First-principles data

Q: What does PBE give for rhombohedral copper indium aluminum sulfide CuInAl₄S₈ in R3m (biaxially strained by -1.5% in the (112̄0) plane, cell otherwise fixed)?
A: The total energy per atom referenced to zero strain is 5.688 meV per atom and the average in-plane stress (tensile positive) is -3.218 GPa.

Task: estimate the PBEsol result for double perovskite AgCs₂AsCl₆.
Answer: effective mass of electrons 0.33 mₑ

Task: estimate the WC result for monoclinic In₂Cu₂Se₃S in C2.
Answer: volume per atom 23.8 Å³/atom

Q: What does PBE give for orthorhombic tantalum ruthenium carbide TaRu₃C₄ in Cmmm?
A: The density of states N(E) averaged over approximately EF ± 0.2 eV is 0.647 states/eV per atom.

Task: estimate the PBE result for rhombohedral vanadium chromium aluminum oxide VCr₂AlO₆ in R3 ((0001) biaxial strain, ε = -1%) (remark: not the ground state).
Answer: maximum local spin moment 2.420 μB, total energy per atom referenced to zero strain 2.392 meV per atom and average in-plane stress (tensile positive) -3.954 GPa

Task: estimate the PBE+U result for tetragonal vanadium indium oxide V₂InO₄ in I4₁/amd.
Answer: magnetic moment per atom 0.00 Bohr magnetons per atom

Q: What does PBEsol give for tetragonal barium zirconium oxide BaZrO₃ in I4/mcm (uniaxially strained by -1.5% along [001]) (remark: doubtful)?
A: The shortest Ba–neighbor distance in the first coordination shell is 2.884 Å and the distance from Ba to its farthest first-shell neighbor is 3.003 Å.

Q: What does PBEsol give for CsCl-type TiCu?
A: The density of states N(E) averaged over approximately EF ± 0.2 eV is 1.856 states/eV per atom and the Fermi-surface average of vF is 2.032 10⁵ m/s.

Q: What does PBE+D3(BJ) give for orthorhombic hafnium zirconium titanium selenide HfZrTi₂Se₈ in Pmm2 (shear strain of +3.6% between the [100] and [010] directions)?
A: The average nearest-neighbor distance is 2.538 Å, the shortest Zr–neighbor distance in the first coordination shell is 2.545 Å and the distance from Zr to its farthest first-shell neighbor is 2.789 Å.

Q: What does PBEsol give for TiNbSi4 in F222?
A: The lattice constant a is 4.777 Å, the unit-cell edge length b is 8.244 Å, the unit-cell parameter c is 8.584 Å, the ρ is 4.973 g/cm³, the average nearest-neighbor distance is 2.535 Å and the shortest Ti–neighbor distance in the first coordination shell is 2.561 Å.

Q: What does PBEsol give for trigonal lithium silver aluminum silicide LiAgAl₂Si₂ in P3̄m1 (remark: doubtful: it includes the strain energy of another functional's geometry)?
A: The formation energy per atom is 0.09 eV per atom.

Task: estimate the HSE06@PBE result for HfZrGe2O8 in P2 (-0.5% biaxial strain in the (100) plane).
Answer: calculated E_gap 5.49 eV

Task: estimate the PET-OMAD-S (machine-learned potential) result for CdHg3S3Te in P3m1.
Answer: lowest optical phonon frequency at Γ (imaginary shown as negative) 17.02 1/cm

Q: What does BLYP give for cubic magnesium cadmium oxide Mg₃CdO₄ in Pm3̄m ((001) biaxial strain, ε = -2%)?
A: The effective mass of electrons is 0.25 mₑ.

Q: What does mBJ give for monoclinic Sn₂Ge₂SSe₃ in Pm (shear strain of +3.6% between the [010] and [001] directions)?
A: The hole conductivity effective mass (directional harmonic mean) is 0.432 mₑ.

Task: estimate the PBEsol result for Cd2SSe in P4/mmm (started as P4/mmm).
Answer: lattice constant a 3.907 Å, unit-cell parameter c 5.528 Å, ρ 6.609 g/cm³, average nearest-neighbor distance 2.763 Å and shortest distance between cadmium and a neighbouring atom 2.763 Å

Task: estimate the r2SCAN result for Co3Pd in P-6m2.
Answer: density of states N(E) averaged over approximately EF ± 0.2 eV 0.776 states/eV per atom, Fermi-surface average of vF 3.634 10⁵ m/s, near-EF spin polarization -66.11 % and maximum local spin moment 1.927 μB

Task: estimate the PBEsol result for tetragonal Ba₃O₂S in I4/mmm (remark: doubtful).
Answer: hole conductivity effective mass (directional harmonic mean) 0.843 mₑ

Task: estimate the PET-OMAD-S (machine-learned potential) result for HgBiS2 in P3m1.
Answer: formation energy per atom -0.02 eV per atom

Q: What does MACE-MPA-0 (machine-learned potential) give for Li2CdSiSe4 in I-4?
A: The compression modulus is 32 GPa.

Q: What does HSE06@PBE give for monoclinic magnesium zinc oxide Mg₃Zn₅O₈ in Pm (Pm ordered phase, 46% dissimilar pairs)?
A: The calculated lowest direct bandgap is 3.354 eV.

Task: estimate the optB88-vdW result for monoclinic Pd₂Pt₂GeSi₃ in Pm (pressure: 20 GPa).
Answer: density of states N(E) averaged over approximately EF ± 0.2 eV 0.230 states/eV per atom

Q: What does PBE give for orthorhombic intermetallic ZrNbMn in Imma?
A: The distance from Nb to its farthest first-shell neighbor is 3.097 Å.

Q: What does WC give for SnGe in F-43m?
A: The density of states N(E) averaged over approximately EF ± 0.2 eV is 0.071 states/eV per atom.

Task: estimate the PBE+D3(BJ) result for NbSeTe in P-6m2 (P-6m2 order with 5% unlike pairs).
Answer: formation energy per atom -0.62 eV per atom

Task: estimate the LDA result for orthorhombic intermetallic LaCuZn in Imm2.
Answer: calculated E_gap 0.00 eV

Q: What does LDA give for rhombohedral intermetallic RuPtNi₂Al₄ in R3̄m?
A: The density of states N(E) averaged over approximately EF ± 0.2 eV is 0.571 states/eV per atom.

Task: estimate the PBEsol result for rhombohedral GdNaSSe in R3m.
Answer: magnetic moment per atom 1.75 Bohr magnetons per atom

Q: What does PBE give for orthorhombic potassium lanthanum zirconium oxide KLaZr₂O₆ in Pmm2?
A: The volume per atom is 14.5 Å³/atom.

Q: What does r2SCAN give for cubic intermetallic Cu₂AuAl in Fm3̄m (remark: without LO-TO splitting)?
A: The highest optical phonon frequency at Γ is 240 1/cm.

Q: What does GFN1-xTB (tight binding) give for graphite (C) in P63/mmc (-2.4% biaxial strain in the (0001) plane)?
A: The volume per atom is 8.2 Å³/atom.
Experimentally, unstrained C (P63/mmc) has a volume of 8.82 Å³/atom (diffraction).

Task: estimate the MACE-MPA-0 (machine-learned potential) result for trigonal Hg₄S₂SeTe in P3m1 (P3m1 ordered phase, 30% dissimilar pairs).
Answer: volume per atom 30.6 Å³/atom